Computed values

tetragonal SiSe2 (I-42d) was studied in MACE-MPA-0+D3(BJ) (machine-learned potential) (remark: without LO-TO splitting), where its highest-frequency Γ mode without LO–TO splitting equals 391 cm-1. Experimentally, SiSe2 (bulk chain structure of edge-sharing tetrahedra, Ibam) has a highest zone-centre phonon of 515 cm⁻¹ (Raman).

rhombohedral LiAsF6 (R-3) was studied in DFT (PBEsol) (remark: without LO-TO splitting), where its highest-frequency Γ mode without LO–TO splitting equals 665 cm-1. In experiments on LiAsF6 (R-3), the highest zone-centre phonon is 712 cm⁻¹ (powder, infrared absorption).

Within PBE+D3(BJ), cubic magnesium chloride MgCl2 (Fm-3m) (remark: without LO-TO splitting) is found to have a highest-frequency Γ mode without LO–TO splitting of 219 cm-1.

trigonal Mo4SSe4Te3 (P3m1) ((0001) plane strained biaxially by +3%, remaining dimensions unchanged) was studied in PET-OMat-S+D3(BJ) (machine-learned potential) (remark: without LO-TO splitting), where its highest-frequency Γ mode without LO–TO splitting equals 394 cm-1.